tetragonal Ga4InN5 (I-4) by GGA-PBEsol (remark: without LO-TO splitting) → highest phonon wavenumber at q = 0 (without LO–TO splitting) 648 1/cm
monoclinic BiMnS3 (C2/m) by r2SCAN+rVV10 → magnetization M 0.0 μB/atom
MgCd2SeTe2 (Cm) by r2SCAN+D4 → formation energy from the elements -0.8 eV/atom
GaB2Sb3 (P3m1) by MACE-MPA-0 (machine-learned potential) → average volume per atom 22 A^3/atom
trigonal N2SiZn (P3m1), (11-20)-plane biaxial strain: +1% by GGA-PBE → strain energy 2.216 meV per atom, average in-plane normal stress (+ tensile, − compressive) 3.389 GPa
orthorhombic GeSi3Ti4 (Fmmm) by GGA-PBE → density of states N(E) averaged over approximately E_F ± 0.2 eV 0.607 states/eV per atom
monoclinic Al2AsGa2N3 (Cm), (010)-plane biaxial strain: +3% by PET-MAD-S 1.6 (machine-learned potential) → average volume per atom 14 A^3/atom
Cs2HgO2 (I4/mmm), +1% biaxial strain in the (001) plane by GGA-PBE → cell length a 4.588 Å, c-axis length 14.52 Å, calculated density 5.415 g/cm^3, mean nearest-neighbour distance 2.356 Å, shortest bond length from O to its first coordination sphere 2.001 Å, longest O bond length in the first coordination shell 2.001 Å; vs experimental value: unstrained Cs2HgO2 (I4/mmm): a = 4.35, c = 14.51 Å (diffraction)
hexagonal AgAuBa2Sb2 (P-6m2), same cell size and shape as Ba2AgAuBi2 by revPBE → theoretical bandgap energy 0.0 eV
WSe3 (P6/mmm) by r²SCAN → elastic tensor component C33 158.6 GPa, elastic tensor component C44 16.04 GPa, Poisson's ratio (Voigt–Reuss–Hill average) 0.278, polycrystalline P-wave velocity 4.447 km s⁻¹, polycrystalline transverse sound velocity 2.464 km s⁻¹, Θ_D (elastic) 257.0 K
orthorhombic Au2CNa4S (Amm2) by revTPSS (remark: doubtful: it includes the strain energy of another functional's geometry) → formation energy from the elements -0.1 eV/atom
cubic N4Si3 (Fd-3m), same cell size and shape as Ge3N4 by GGA-PBE → incompressibility 107 GPa; vs experimental value: unstrained N4Si3 (β, P63/m): bulk modulus 225 GPa (ceramic, sintered with 2 wt% Al2O3 and 6 wt% Y2O3, over 99.5% dense)
CdMnTe2 (P3m1) by HSE03 (remark: not the ground state) → magnetization M 1.2 μB/atom
orthorhombic BeF4Sr (Pmmn) by rev-vdW-DF2 → average volume per atom 14 A^3/atom
rhombohedral BiCu (R-3m), same cell size and shape as CuIn by WC → density of states N(E) averaged over approximately E_F ± 0.2 eV 0.298 states/eV per atom, mean Fermi velocity ⟨v_F⟩ 14.21 10⁵ m/s
tetragonal AlAs5Ga4 (I-4m2) by GGA-PBE (remark: without LO-TO splitting) → highest phonon wavenumber at q = 0 (without LO–TO splitting) 367 1/cm
tetragonal Al2O6PbTi (I-42m) by SevenNet-l3i5 (machine-learned potential) → formation energy from the elements -2.4 eV/atom
trigonal BeSeTeZn (P3m1) by GGA-PBE → hole effective mass (harmonic mean over directions) 0.323 m_e, VRH shear modulus G 32.39 GPa, Young's modulus (Voigt–Reuss–Hill average) 81.55 GPa, elastic tensor component C11 101.5 GPa, elastic tensor component C12 36.33 GPa
double perovskite AgBr6Cs2In by PET-OMAD-S (machine-learned potential) → polycrystalline P-wave velocity 2.860 km s⁻¹, polycrystalline transverse sound velocity 1.437 km s⁻¹, Θ_D (elastic) 150.3 K
trigonal Al2CdPt (P-3m1) by PET-OMAD-S (machine-learned potential) → lowest optical-branch frequency at the BZ center (negative for an imaginary mode) 46.96 1/cm
kyanite (Al2O5Si) (P-1), uniaxially strained by -1.5% along [001] by SevenNet-0+D3(BJ) (machine-learned potential) → average volume per atom 9 A^3/atom; vs experimental value: unstrained Al2O5Si (P-1): volume 9.19 Å³/atom (diffraction)
rhombohedral CoFeSi4 (R-3m), at 5 GPa by GGA-PBEsol → ΔV/V -2.440 %
hexagonal Al3C3Lu (P63/mmc) by GGA-PBE → theoretical bandgap energy 0.0 eV
monoclinic NbTaW2 (C2/m), C2/m configuration, 67% heteroatomic pairs by PBE+SOC → density of states N(E) averaged over approximately E_F ± 0.4 eV 0.645 states/eV per atom
NaMnAs (P4/nmm) by GGA-PBE (remark: doubtful: the gap is so narrow that the bands may be inverted) → conduction-band effective mass 1.82 m_e
hexagonal BiNa6P (P-6m2) by GGA-PBE (remark: doubtful) → VRH shear modulus G 9.17 GPa, Young's modulus (Voigt–Reuss–Hill average) 23.93 GPa, elastic tensor component C11 35.04 GPa, elastic tensor component C12 21.66 GPa, elastic tensor component C13 5.17 GPa, elastic tensor component C33 50.50 GPa
tetragonal Al3As2Sb (I-4m2) by HSE06 → theoretical bandgap energy 1.9 eV
cubic Co2Hf (Fd-3m) by PW91 → density of states N(E) averaged over approximately E_F ± 0.2 eV 1.266 states/eV per atom
monoclinic Mo2N4WZr (P2/m), at 4.5 GPa by GGA-PBEsol → theoretical bandgap energy 0.0 eV
ε-H2Ti (I4/mmm), (001)-plane biaxial strain: +0.8% by PET-OMAD-S (machine-learned potential) → average volume per atom 7 A^3/atom; vs experimental value: unstrained H2Ti (I4/mmm): volume 7.25 Å³/atom (diffraction)
orthorhombic C7NbTa6 (Immm), (010)-plane biaxial strain: -2% by r²SCAN → average volume per atom 11 A^3/atom
trigonal Al2TaTi (P3m1), biaxially strained by +2.4% in the (0001) plane, cell otherwise fixed by GGA-PBE (remark: doubtful: the average over energy may be far from the value at the Fermi level itself, and can even change the other way) → density of states N(E) averaged over approximately E_F ± 0.4 eV 0.863 states/eV per atom